tetragonal VMnAs (P4/nmm) / PBEsol / atomic volume 13.5 Å3/atom; vs experimental value: volume 14.97 Å³/atom (diffraction)
orthorhombic InGaAlN$_3$ (Imm2), +2.4% biaxial strain in the (001) plane / PBEsol / atomic volume 12.5 Å3/atom
bcc vanadium / PET-OMat-S (machine-learned potential) / atomic volume 13.4 Å3/atom; vs experimental value: volume 13.73 Å³/atom (diffraction)
trigonal W$_2$V$_2$SeTe$_7$ (P3m1) / rev-vdW-DF2 / atomic volume 24.6 Å3/atom
cubic Ru$_4$C (Pm-3m) / PBE / atomic volume 12.8 Å3/atom
trigonal WMoS$_2$Se$_2$ (P3m1), -1.2% biaxial strain in the (0001) plane / GFN1-xTB (tight binding) / atomic volume 17.9 Å3/atom
rhombohedral BaMgC$_2$O$_6$ (R-3m), started as R-3m / LDA / atomic volume 11.5 Å3/atom; vs experimental value: volume 12.21 Å³/atom (diffraction)
chalcopyrite silver indium selenide / PBE / atomic volume 28.8 Å3/atom; vs experimental value: volume 27.00 Å³/atom (diffraction)
rhombohedral Ge$_3$Si$_2$ (R-3m), -2.4% biaxial strain in the (0001) plane / r²SCAN / atomic volume 20.9 Å3/atom
SnHfO4 (F-43m) / PBE / atomic volume 30.5 Å3/atom
hexagonal Hg$_4$CrGaO$_7$ (P6$_3$/mmc) / PBE+U / atomic volume 14.8 Å3/atom
V3Mn3Sn2 (P-6m2) / PBEsol / atomic volume 14.1 Å3/atom
trigonal Au$_5$PdSn$_6$ (P-3m1) / r²SCAN / atomic volume 22.4 Å3/atom
cubic KLaHfTiO$_6$ (F-43m), at 6 GPa / SevenNet-l3i5 (machine-learned potential) / atomic volume 12.7 Å3/atom
trigonal Pb$_2$Si$_3$C$_3$Sn$_2$ (P3m1) / rev-vdW-DF2 / atomic volume 18.7 Å3/atom
ilmenite CdSnO3 (R-3), +1% biaxial strain in the (10-10) plane / PBEsol / atomic volume 13.2 Å3/atom